Simulation summary

compound	symmetry	functional	average volume per atom [Å^3/atom]	lab value
K2Ge2Se5	No. 14	r2SCAN	32.6	volume 31.09 Å³/atom (100 K, diffraction)
K2Mg2SbBi	No. 99	r2SCAN	32.7	-
ScTaMn4	P4/mmm	PET-OMat-S (machine-learned potential)	14.2	-
CoMn2Si	No. 139	SevenNet-l3i5 (machine-learned potential)	11.2	-
Sc2FeAl4Ga2	I4/mmm	MS-PBEl	17.4	-
InFe2Y2	No. 65	SevenNet-l3i5 (machine-learned potential)	21.2	-
Al2Pt2LaLi	No. 164	r2SCAN	18.9	-
Sn2CuAg2Ni	No. 71	PBEsol	17.4	-